PBE+D3 run on bütschliite K2Ca(CO3)2 finished: lattice constant a = 5.404 Å, lattice constant c = 18.083 Å; vs experiment: a = 5.38, c = 18.12 Å (X-ray diffraction)